Simulation summary

Ba$_2$CeMoSe$_6$ [P4/mmm, No. 123] / LAK / electronic density of states near the Fermi level (within about 0.2 eV) 0.524 states/eV per atom
Pb$_3$Se$_2$Te [C2/m, No. 12], biaxial ε$_∥$ = +1%, (001) plane / LDA / a 19.18 Å / b lattice parameter 4.396 Å / cell parameter along the c axis 8.643 Å / calculated density 8.522 g/cm³ / average nearest-neighbor distance 3.046 Å / shortest Te–neighbor distance in the first coordination shell 3.156 Å
MgCd3Zn2O6 [P3m1] / HSEsol / calculated smallest direct gap 0.810 eV
SrAl$_2$NbO$_6$ [R32, No. 155] / r²SCAN / volume 10.2 Å³/atom
thallium lead triiodide [Pm$\bar{3}$m, No. 221] / LDA / formation energy from the elements -0.74 eV/atom
silicon(IV) sulfide [I$\bar{4}$2d, No. 122], in the unit cell of GeS$_2$ / PBE / average nearest-neighbor distance 2.171 Å / average distance from the Si site to its 4 nearest neighbors 2.171 Å
Pb$_2$TiTaO$_6$ [P4/mmm, No. 123] / r²SCAN+rVV10 (remark: doubtful: it includes the strain energy of another functional's geometry) / formation energy from the elements -2.53 eV/atom
ordered W$_{0.75}$Mo$_{0.25}$Se$_2$ [Imm2, No. 44], biaxial ε$_∥$ = -0.8%, (010) plane / MACE-MPA-0+D3(BJ) (machine-learned potential) / strain energy 1.823 meV atom⁻¹ / average in-plane stress (σ$_{xx}$ + σ$_{yy}$)/2 (tensile > 0) -1.792 GPa
WMo2Al [Ama2], +1.2% uniaxial strain along [001] / MACE-MPA-0 (machine-learned potential) / volume 15.4 Å³/atom
zinc-blende aluminium nitride, biaxial ε$_∥$ = +0.8%, (110) plane / PBE (remark: without LO-TO splitting) / top zone-centre optical mode 629 cm^-1; vs experiment: AlN (F-43m): highest zone-centre phonon = 646 cm⁻¹ (film, infrared spectroscopic ellipsometry)
ordered AlSe$_{0.25}$S$_{0.75}$ [P$\bar{3}$m1, No. 164], P$\bar{3}$m1-type order, 17% pairs of dissimilar atoms / r²SCAN / hole conductivity effective mass (directional harmonic mean) 0.576 mₑ
LaScAl$_2$O$_6$ [I$\bar{4}$2m, No. 121] / PBEsol / volume 10.1 Å³/atom
LuYIn$_2$O$_6$ [Imm2, No. 44] / PBEsol / formation energy from the elements -2.49 eV/atom
HfTi$_6$N$_7$ [I4/mmm, No. 139], biaxial ε$_∥$ = -1%, (001) plane / r²SCAN / volume 9.7 Å³/atom
ScGa$_2$Al$_3$N$_6$ [P3m1, No. 156] / PET-OMAD-S (machine-learned potential) / C44 60.08 GPa
CsBa$_2$ [P6$_3$/mmc, No. 194] / PW91 / electronic density of states near the Fermi level (within about 0.4 eV) 1.013 states/eV per atom